First-principles data

A (111) thin film of CaF2 (ca. 13 Å thick, outermost fluorine exchanged for bromine) was studied in DFT (PBEsol), where its computed Eg^dir equals 4.161 eV. Measurements on bulk YNbO4 (C2/c) find a band gap of 4.1 eV. Within PBE0@PBE, the (100) surface of YNbO4 in P21 (10.4 Å film) is found to have a computed Eg^dir of 5.604 eV. InAl2As3 in P3m1 was studied in HSE06@PBE, where its computed Eg^dir equals 1.579 eV. A (100) slab of GaLiSSe in Pmn21 (9.7 Å thick) was studied in DFT (r2SCAN), where its computed Eg^dir equals 2.573 eV. A (010) thin film of ordered Cs0.5Rb0.5AuSe (thickness ≈ 11 Å, indices referred to the ordered cell) was studied in HSE06@PBE, where its computed Eg^dir equals 2.429 eV. Within HSE06@PBE, ordered In0.75Ga0.25Se0.75S0.25 in Pm is found to have a computed Eg^dir of 1.046 eV. Within HSE06@PBE, BaSrO2 in R-3m is found to have a computed Eg^dir of 4.201 eV. Experiment gives BiSbSe2Te (tetradymite solid solution, R-3m) a band gap of 0.3 eV (77 K, scanning tunneling spectroscopy). Within DFT (PBEsol), BiSbSe2Te in R3m is found to have a computed Eg^dir of 0.424 eV. A (11-20) slab of BiZnHgBr in P3m1 (4.7 Å thick) was studied in PBE+D3(BJ), where its computed Eg^dir equals 1.556 eV. layered CoLiO2 was studied in DFT (LDA), where its computed Eg^dir equals 0.860 eV. As measured, SrHfO3 (Pnma) has a band gap of 6.1 eV (film, spectroscopic ellipsometry). tetragonal SrHfO3 in I4/mcm was studied in SCAN, where its computed Eg^dir equals 4.576 eV. Within hybrid DFT (HSE06), a (001) slab of TiGe2O6 in C2 (17.6 Å thick) is found to have a computed Eg^dir of 5.694 eV.